When Ir2Co5 (R-3m) (+2.25% biaxial strain parallel to (0001)) is calculated with DFT (PBEsol), the lattice constant a is 2.645 Å, the lattice constant c is 42.12 Å, the density is 13.26 g/cm³, the mean distance to the nearest neighbour is 2.473 Å, the shortest distance from Co to its first shell of neighbours is 2.416 Å and the longest distance from Co to its first shell of neighbours is 2.645 Å.

We ran HSE06 hybrid DFT on Li2CdSTe (P3m1) (+3% biaxial strain parallel to (0001)) and found that its lattice constant a is 4.432 Å, its lattice constant c is 6.832 Å, its density is 4.087 g/cm³, its mean distance to the nearest neighbour is 2.651 Å, its shortest distance from Cd to its first shell of neighbours is 2.521 Å and its longest distance from Cd to its first shell of neighbours is 2.824 Å.

When Mg2MnN3 (P-1) (uniaxially strained by -3% along [001]) is calculated with DFT (PBEsol), the lattice constant a is 5.300 Å, the lattice constant b is 5.332 Å, the lattice constant c is 5.724 Å, the density is 3.453 g/cm³, the mean distance to the nearest neighbour is 1.840 Å and the shortest distance from N to its first shell of neighbours is 1.678 Å.

We ran r2SCAN meta-GGA on pyrochlore Y2Mo2O7 and found that its lattice constant a is 10.28 Å, its density is 5.899 g/cm³, its mean distance to the nearest neighbour is 2.079 Å, its shortest distance from Y to its first shell of neighbours is 2.225 Å and its longest distance from Y to its first shell of neighbours is 2.471 Å. In experiments on it, a = 10.23 Å (diffraction).